Computed values

Calculations on a (100) slab of O5TiW [#31] (3.8 Å thick film) with PBE yield a calculated band-gap energy of 2.70 eV.
In the lab, GaTe0.5Se0.5 (alloy, monoclinic, C2/m) shows a band gap of 1.8 eV (nanostructure, photoluminescence). Calculations on a two-dimensional (2D) nanosheet of ordered GaTe0.5Se0.5 [#160] (1 layer thick) with vdW-DF2 yield a calculated band-gap energy of 1.26 eV.
Calculations on a (10-10) slab of TaW2 [#164] (7.9 Å thick film) with r2SCAN yield a calculated band-gap energy of 0.00 eV.
Experiment gives InF3 (R-3c) a band gap of 8.2 eV. With PBE, we obtain for InF3 [R-3c] a calculated band-gap energy of 4.04 eV.
Experimentally, bulk N4Sn3 (γ, spinel, Fd-3m) has a band gap of 1.55 eV. Calculations on a (0001) slab of β-N4Sn3 (3.5 Å thick film) with PBE yield a calculated band-gap energy of 1.17 eV.
Experiment gives BN (P-6m2) an optical gap of 6.04 eV (deep-UV cryogenic micro-photoluminescence of the exciton). With r2SCAN+rVV10, we obtain for BN [P-6m2] a calculated band-gap energy of 4.89 eV.
With PBE, we obtain for GaN4Sc2Y [#160] a calculated band-gap energy of 0.48 eV.
With HSE06@PBE, we obtain for a (11-20) slab of S2TlY [#166] (4.0 Å thick film) a calculated band-gap energy of 3.37 eV.
Measurements on bulk Ni3Sn (P63/mmc) find a band gap of 0 eV (metallic, no gap). With PBE, we obtain for a (0001) slab of D019 Ni3Sn (8.5 Å thick film) a calculated band-gap energy of 0.00 eV.
With PBEsol, we obtain for AlCuNiRh [#25] a calculated band-gap energy of 0.00 eV.
Calculations on Pt2GeSi [Pmn21] with optB88-vdW yield a calculated band-gap energy of 0.00 eV.
As measured, bulk HfO2 (monoclinic, P21/c) has a band gap of 5.7 eV. Calculations on the (100) surface of HfO2 [P42/nmc] (3.6 Å film) with HSE06@PBE yield a calculated band-gap energy of 5.68 eV.
Measurements on bulk CdS (sphalerite, F-43m) find a band gap of 2.42 eV (298 K). Calculations on the (110) surface of zinc-blende CdS [F-43m] (16.8 Å film) with HSE06@PBE yield a calculated band-gap energy of 2.22 eV.
Calculations on Sr2ZrSnO6 [I4/m] with LDA (VWN) yield a calculated band-gap energy of 3.75 eV.
With PBE, we obtain for a (010) slab of CrHTi [#38] (4.8 Å thick film) (remark: doubtful) a calculated band-gap energy of 0.00 eV.
Calculations on a (101) slab of Bi2O2Se [#139] (7.4 Å thick film) with HSE06@PBE yield a calculated band-gap energy of 2.60 eV.